First-principles data

1. vacancy-ordered double perovskite Br₆Cs₂Te (Fm3̄m), +1.5% uniaxial strain along [001]: HSE06 calculated lowest direct band-gap energy E_dir 3.034 eV
2. Cs₂F₆InRb (Fm3̄m): mBJ calculated lowest direct band-gap energy E_dir 8.585 eV
3. SbS2 (C2/m): PBE0 calculated lowest direct band-gap energy E_dir 2.087 eV
4. C₁₆H₈F₆O₆S₂ (P1̄), at 6 GPa: HSE06+D3 calculated lowest direct band-gap energy E_dir 2.305 eV
5. PS₂ (P4₂nm): HSE06+D3(BJ) calculated lowest direct band-gap energy E_dir 1.075 eV
6. KSc2NbO6 (R3): HSE06 calculated lowest direct band-gap energy E_dir 5.089 eV, median of the optical transition energies 9.424 eV
7. AsS₃Tl₃ (R3m), +1.6% biaxial strain in the (0001) plane: GW (G0W0 from PBE) calculated lowest direct band-gap energy E_dir 1.316 eV
8. Ga2PN (Amm2): mTASK calculated lowest direct band-gap energy E_dir 0.665 eV
9. CaO₃Ti (P4/mbm): HSE06 calculated lowest direct band-gap energy E_dir 3.696 eV, median of the optical transition energies 8.433 eV [observed: CaO3Ti (orthorhombic perovskite, Pnma): smallest direct gap 3.5 eV (Gamma-Gamma, approximate)]
10. BiO₂SeY (Cmcm), +1.2% biaxial strain in the (100) plane: M06-SX calculated lowest direct band-gap energy E_dir 2.971 eV
11. C₂₇H₂₂N₂O (P1̄), at 2 GPa: DD-r2SCANH calculated lowest direct band-gap energy E_dir 3.420 eV
12. ordered InP₀.₄As₀.₆ (I4̄m2), +0.8% biaxial strain in the (110) plane: HSE06 calculated lowest direct band-gap energy E_dir 0.682 eV, E_strained − E_unstrained 0.944 meV/atom, mean in-plane stress σ∥ (positive = tensile) 0.722 GPa [observed: InP0.4As0.6 (alloy, F-43m): band gap 0.79 eV (film, 77 K, photoluminescence)]